DFT results

r2SCAN+rVV10 run on Ca7Tl2AlO2 in Cmmm, (110) face finished: surface energy per unit area = 0.96 J m⁻²
r2SCAN+U+rVV10 run on Co2Te3O8 in C2/c finished: maximum local moment m_max = 2.58 μB, magnetization = 0.00 T, energetic preference for ferromagnetism over the lowest-lying alternative ordering = -16 meV per magnetic atom
r2SCAN run on UNiGe in Pnma finished: heat of formation = -0.52 eV atom⁻¹
HSE06 run on AgZn2GaS4 in I-42m finished: average volume per atom = 20.8 Å3/atom
Boltzmann equation in r2SCAN+rVV10 run on Cd2SeS in P3m1 finished: off-diagonal fraction κ_OD/κ_L at 300 K (BTE, r2SCAN) = 0.91 %, anisotropy factor κ_lat(max)/κ_lat(min) at T = 300 K from the BTE with the r2SCAN meta-GGA = 1.07, lattice contribution to the thermal conductivity along the least conducting axis at 300 K, calculated by solving the BTE with the r²SCAN functional = 6.13 W/mK, r2SCAN BTE mode-averaged phonon linewidth normalized by frequency at 300 K = 1.91 %, direction-averaged lattice thermal conductivity κ_L at 300 K from dispersion-corrected r2SCAN = 6.4 W/mK
r2SCAN+rVV10 run on Ba5Bi2O2 in Ima2 finished: mass density = 5.93 g/cm^3, decomposition energy (negative if stable) = 40 meV/atom, cohesive energy = 4.37 eV atom⁻¹
TASK run on strontium sulfoapatite (Sr10(PO4)6S) finished: theoretical TASK band gap indirectness (E_dir − E_g) = 0.00 eV
r2SCAN run on MgCdZn2O4 in I-42m, (114) face finished: surface energy per unit area = 1.39 J m⁻²
r2SCAN run on Bi3AsS3 in R3m finished: average volume per atom = 27.8 Å3/atom
HSE06 run on wurtz-stannite Li2CdSnS4 finished: theoretical minimum direct band gap = 3.09 eV; vs lab value: band gap 3.26 eV (powder, diffuse reflectance)
Boltzmann equation in the hybrid HSE06 run on Y3GaO6 in Cmc21, temperature: 300 finished: HSE06-BTE ⟨κ_l⟩ at 300 K = 4.78 W/mK, LTC in the most thermally resistive direction at 300 K from the phonon Boltzmann equation at the HSE06 level = 3.50 W/mK, highest-to-lowest directional ratio of lattice thermal conductivity κ_l at 300 K obtained by solving the BTE with HSE06 = 1.76, HSE06-BTE average phonon linewidth normalized by frequency at 300 K = 2.01 %, relative coherence contribution to the lattice thermal conductivity at 300 K (BTE, HSE06) = 9.63 %
HSEsol run on CsEr3Se5 in Pnma finished: mass density = 6.36 g/cm^3, decomposition energy (negative if stable) = -25 meV/atom